Calculated properties

| formula | space group | system | method | remark | atomic volume [Å3/atom] | measured |
|---|---|---|---|---|---|---|
| F6Li2W | P312, no. 149 | - | PBEsol | - | 11.1 | - |
| Al2Ni | I4/mcm | - | EAM (force field) | - | 15.6 | - |
| AlFe2Ta | P4/mmm, no. 123 | - | PBEsol | - | 12.7 | - |
| CsGeO | I4/mmm, no. 139 | - | MACE-MPA-0 (machine-learned potential) | doubtful: it relaxed to a cell whose proportions differ from the given one's by over 8% | 34.8 | - |
| B2PSb | I-42d | - | PET-MAD-S 1.6 (machine-learned potential) | - | 14.4 | - |
| AgAl6Ba | P4/mmm, no. 123 | - | SOGGA | - | 20.9 | - |
| Al6CuNiPt2 | P3m1, no. 156 | - | r²SCAN | - | 15.1 | - |
| FeCoNi2B4 | Pm | - | LDA | - | 7.5 | - |
| AsCuTe3 | Cmc2_1, no. 36 | - | vdW-DF3-opt2 | - | 28.3 | - |
| GdGa2 | P6/mmm | +1% uniaxial strain along [1-100] | r²SCAN | - | 21.4 | unstrained GdGa2 (P6/mmm): volume 21.30 Å³/atom (diffraction) |
| C18H10Cl2 | P-1, no. 2 | - | rVV10 | - | 10.3 | volume 10.80 Å³/atom (293 K, diffraction) |
| CdHg3S4 | R3m, no. 160 | -1.2% uniaxial strain parallel to [11-20] | Stillinger-Weber (force field) | - | 24.9 | - |
| CoFeMnNi | I-4m2, no. 119 | at 6 gigapascals | LDA | - | 9.7 | - |
| ZrTe2 | R-3m | - | vdW-DF-C09 | - | 29.8 | - |
| AsBa2Cd2F2Sb | P4mm, no. 99 | - | PBEsol | - | 23.8 | - |
| lanthanum yttrium oxide | R-3, no. 148 | - | r²SCAN | - | 16.0 | - |